Computed values

At the PBE0 level, Ge3TiO8 (space group P-43m, no. 215) shows a theoretical lowest direct bandgap of 3.003 eV.

In the lab, MnAs (P63/mmc) shows an ordered moment of 3.5 μB (NiAs type, powder, for Mn, 130 K, magnetic form factor extrapolated to zero scattering vector, neutron diffraction). According to PBE, MnAs (space group P63/mmc) has a DOS within ~0.2 eV of EF of 0.678 states/eV per atom, an average band velocity magnitude at EF of 3.458 10⁵ m/s, a degree of spin polarisation around EF of -16.62 % and a largest on-site spin moment of 2.585 μB.

According to PET-OMat-S (machine-learned potential), ordered GaTe0.5S0.5 (space group R-3m, no. 166) has a stiffness matrix element C11 of 66.46 GPa, a stiffness matrix element C12 of 42.12 GPa, a stiffness matrix element C13 of 43.44 GPa, a stiffness matrix element C33 of 68.86 GPa and a stiffness matrix element C44 of 9.90 GPa.

At the r2SCAN level, barium manganese oxide (BaMnO3) (space group R3m, no. 160) ((0001) in-plane biaxial strain of +1.5%) (remark: doubtful) shows an electron band mass of 6.14 m₀.

At the PBE+D3 level, ordered Mg0.25Zn0.75Se (space group Cm, no. 8) shows a volume per atom of 23.8 Å³ per atom.

As measured, unstrained Fe2TiO5 (C2/c) has a volume of 10.43 Å³/atom (diffraction). At the rigid-ion Morse (force field) level, Fe2TiO5 (space group Cmc21) (-3% uniaxial strain along [100]) shows a volume per atom of 11.0 Å³ per atom.

According to PBE, TaCu intermetallic (space group P4/mmm, no. 123) has a lowest optical phonon frequency at Γ (imaginary shown as negative) of 155.7 cm⁻¹.

At the PBE level, Sn5Ge5Si6 (space group Cm) (+2.25% biaxial strain in the (001) plane, other dimensions held) shows a theoretical band-gap energy of 0.00 eV.

At the PET-OMAD-S (machine-learned potential) level, InBP2 (space group P-4m2, no. 115) (remark: without LO-TO splitting) shows a highest optical phonon frequency at Γ of 630 cm⁻¹.

In the lab, unstrained CuBr (cubic, F-43m) shows a band gap of 2.94 eV (300 K, direct). At the GFN1-xTB (tight binding) level, CuBr (space group P63mc) (on the lattice of CuCl) shows a theoretical band-gap energy of 2.45 eV.

At the r2SCAN+rVV10 level, calcium scandium vanadium oxide (Ca2ScVO6) (space group I4/m, no. 87) ((001) in-plane biaxial strain of +1%) shows an electron band mass of 1.03 m₀.

According to r2SCAN, hafnium tin oxide (Hf3SnO8) (space group P-4m2, no. 115) (at 6 GPa) has an a of 3.536 Å, a c of 10.34 Å, a density of 10.04 g/cm^3, a mean NN distance of 2.035 Å, a d_min(Hf–first shell) of 2.032 Å and a first-shell Hf bond distance (max.) of 2.036 Å.

At the r2SCAN level, Ga3Al2N2As3 (space group R3m) (remark: doubtful: it includes the strain energy of another functional's geometry) shows a formation enthalpy of -0.33 eV per atom.

At the PBE level, ordered Zr0.5Hf0.5S2 (space group P-4m2, no. 115) shows a volume per atom of 20.6 Å³ per atom.

At the MACE-MPA-0 (machine-learned potential) level, lanthanum gallium oxide (LaGaO3) (space group I4/mcm, no. 140) shows a relative energy vs. the R-3c polymorph of 9.49 meV atom⁻¹.

At the MACE-MPA-0+D3(BJ) (machine-learned potential) level, skutterudite IrSb3 (uniaxially strained by +1.6% along [111]) shows an E(ε) − E(0) of 2.933 meV atom⁻¹ and a uniaxial tensile stress (negative in compression) of 2.336 GPa.

According to PBE, lithium cobalt phosphide (LiCo6P4) (space group P-6m2, no. 187) ((10-10) plane strained biaxially by +4.5%, remaining dimensions unchanged) has a mean NN distance of 2.303 Å, a d_min(P–first shell) of 2.205 Å and a first-shell P bond distance (max.) of 2.404 Å.

According to PBEsol, hexagonal close-packed W has a DOS within ~0.2 eV of EF of 1.007 states/eV per atom.

According to PBEsol, niobium nitride (NbN) (space group P63mc, no. 186) (remark: doubtful: it includes the strain energy of another functional's geometry) has an E − E(WC-type) of 449.8 meV atom⁻¹.

According to PBE, rubidium calcium indium phosphide (RbCaInP2) (space group P-4m2, no. 115) ((001) in-plane biaxial strain of +2.4%) has a theoretical lowest direct bandgap of 0.688 eV.

Measurements on GeS (Pnma) find a volume of 20.48 Å³/atom (diffraction). At the r2SCAN+rVV10 level, orthorhombic GeS (space group Pnma, no. 62) shows a volume per atom of 21.1 Å³ per atom.

According to PBE, scandium gallium aluminum nitride (ScGaAlN3) (space group P3m1, no. 156) has an electron band mass of 0.47 m₀.

According to HSE06, MgZnSeTe (space group Pmm2) (+1% biaxial strain in the (001) plane) has a theoretical lowest direct bandgap of 2.237 eV.

Experiment gives unstrained KCrO2 (R-3m) a volume of 11.97 Å³/atom (diffraction). According to PBEsol, KCrO2 (space group C2/m) (-1% biaxial strain in the (100) plane) has a volume per atom of 11.6 Å³ per atom.